Crystal & Space group & System & Method & Remark & Result & experiment \\
\hline
NiSb2 & Pnnm & (001) surface, 11.7 Å film & GGA-PBE & - & N(E) within ~0.2 eV of EF 0.545 states/eV per atom & - \\
TiRuO4 & P-421m & (100) surface, 4.7 Å film & r2SCAN+SOC & doubtful: it includes the strain energy of another functional's geometry & E_surf 1.40 J/m2 & - \\
CoTiSi & P-62m & point defect Ru_Co, doped with 16.7% ruthenium & revPBE & - & N(E) within ~0.4 eV of EF 0.674 states/eV per atom; maximum local spin moment 0.014 μ_B & - \\
rock-salt scandium monosulfide & - & (110) surface plane, 9.1-Å-thick slab & GGA-PBEsol & - & work function 3.13 eV & - \\
ordered W0.4Mo0.6 & C2/m & (100) surface plane, 12.9-Å-thick slab & r²SCAN & - & work function 4.11 eV & - \\
antifluorite rubidium sulfide & Fm-3m & (111) surface plane, 18.1-Å-thick slab & HSE06@PBE & - & E_vac − E_VBM 3.64 eV & - \\
bcc niobium & - & neutral point defect V_Nb, 32-atom supercell & GGA-PBE & doubtful & N(E) within ~0.4 eV of EF 1.220 states/eV per atom & - \\
PtZrSi2 & Pmn21 & (100) surface plane, 6.1-Å-thick slab & r²SCAN & - & N(E) within ~0.2 eV of EF 0.471 states/eV per atom & - \\
Al3GaN4 & Pm-3m & C substituting for N (next to 6 Al), 1 in 16 & HSE06 & - & calculated largest eigenvalue gap in the neighborhood of the Fermi level 2.518 eV; calculated E_LUMO − E_HOMO 0.000 eV; maximum local spin moment 0.189 μ_B & Al0.75Ga0.25N (alloy, wurtzite, P63mc): band gap 5.25 eV (film, 300 K, deep-UV photoluminescence) \\
VFeTe4 & P-6m2 & neutral point defect v_Te (next to 3 Fe), pure-element reservoirs, 24-atom supercell & PET-OMat-S (machine-learned potential) & doubtful: it includes the strain energy of another functional's geometry & defect formation energy 0.13 eV & - \\
GeSi3 & P2/m & - & revPBE & - & cell volume per atom 21.5 Å³ per atom & - \\
AuCd-type PtMo & - & - & GGA-PBEsol & doubtful: it includes the strain energy of another functional's geometry & formation enthalpy -0.34 eV atom⁻¹ & - \\
magnesium sulfide & - & (001) surface slab, thickness ≈ 10 Å, Cd substituted for the outermost Mg & HSE06@PBE & - & calculated direct gap Eg,dir 2.947 eV & - \\
ordered HgS0.5Te0.5 & R3m & (11-20) surface plane, 4.4-Å-thick slab & LDA & - & conduction band minimum below the vacuum level 4.30 eV & - \\
molybdenum mononitride & P63/mmc & (10-10) surface plane, 9.9-Å-thick slab & r²SCAN & - & work function 4.82 eV & MoN (phase not stated): work function 5.33 eV (capacitor top electrode material) \\
SnCuAg2 & P21/m & (010) surface plane, 9.1-Å-thick slab & LDA & doubtful: the k-mesh, or the interpolation on it, may be too coarse & N(E) within ~0.2 eV of EF 0.289 states/eV per atom & - \\